First-principles data

Y2Sc3N5 in C2/m, under uniaxial strain of +3% in the [100] direction / GGA-PBEsol / atomic volume: 12.7 Å^3/atom
YScIn2N4 in P2/m / MACE-MPA-0 (machine-learned potential) / atomic volume: 13.1 Å^3/atom
PbBi2HfO6 in R32, at p = 6 GPa / r²SCAN / atomic volume: 15.4 Å^3/atom
HfGeTa2O8 in Pmm2 / rVV10 / atomic volume: 11.9 Å^3/atom
SbTaCl8 in Cmmm / PBE+D3(BJ) / atomic volume: 27.1 Å^3/atom
FePtNi in P3m1, +1% biaxial strain in the (0001) plane / GGA-PBEsol / atomic volume: 12.7 Å^3/atom
NiCu in Cmmm / MEAM (force field) / atomic volume: 11.4 Å^3/atom
ice VIII (H2O) in I4_1/amd, (001) biaxial strain, ε = +0.5% / CHGNet 0.3.0+D3(BJ) (machine-learned potential) / atomic volume: 6.3 Å^3/atom [experiment: unstrained H2O (I41/amd): volume = 6.20 Å³/atom (diffraction)]
HfZr2TiO8 in Cmm2, (001) biaxial strain, ε = -1.5% / r²SCAN / atomic volume: 11.9 Å^3/atom
LuTl3 in Pm-3m / MACE-MPA-0 (machine-learned potential) / atomic volume: 26.4 Å^3/atom [experiment: volume = 24.94 Å³/atom (diffraction)]
In3AlN4 in P3m1 / LAK / atomic volume: 14.7 Å^3/atom
beta-Li3PO4 in Pmn21 / r²SCAN / atomic volume: 9.6 Å^3/atom [experiment: volume = 9.72 Å³/atom (diffraction)]
Cu8O3S in P-42m / GGA-PBEsol / atomic volume: 14.0 Å^3/atom
Na2TaNbO6 in R-3, -3% uniaxial strain along [0001] / GGA-PBE / atomic volume: 12.0 Å^3/atom
NbPtSe4 in P2/m, at p = 4 GPa / GFN1-xTB (tight binding) / atomic volume: 17.2 Å^3/atom
SrAl2SnO6 in I-42m / SevenNet-0 (machine-learned potential) / atomic volume: 10.7 Å^3/atom
PdNi3Si8 in Cmmm / GGA-PBEsol / atomic volume: 13.8 Å^3/atom
WTi4C5 in R-3m, (0001) biaxial strain, ε = -2.25% / PET-OMat-S (machine-learned potential) / atomic volume: 9.9 Å^3/atom
InGa4Sb5 in R3m / GGA-PBEsol / atomic volume: 29.8 Å^3/atom
Mo2Si5C7 in R3m, at 2 GPa / GFN1-xTB (tight binding) / atomic volume: 11.9 Å^3/atom
SiGeN2F2 in Cmmm, at 1.5 GPa / PBE+D3(BJ) / atomic volume: 10.0 Å^3/atom
LaB2 in P6/mmm / optB88-vdW / atomic volume: 13.8 Å^3/atom
SnGe5N8 in R-3m / rev-vdW-DF2 / atomic volume: 11.0 Å^3/atom
In5PAs4 in I-4 / PBE+D3(BJ) / atomic volume: 28.2 Å^3/atom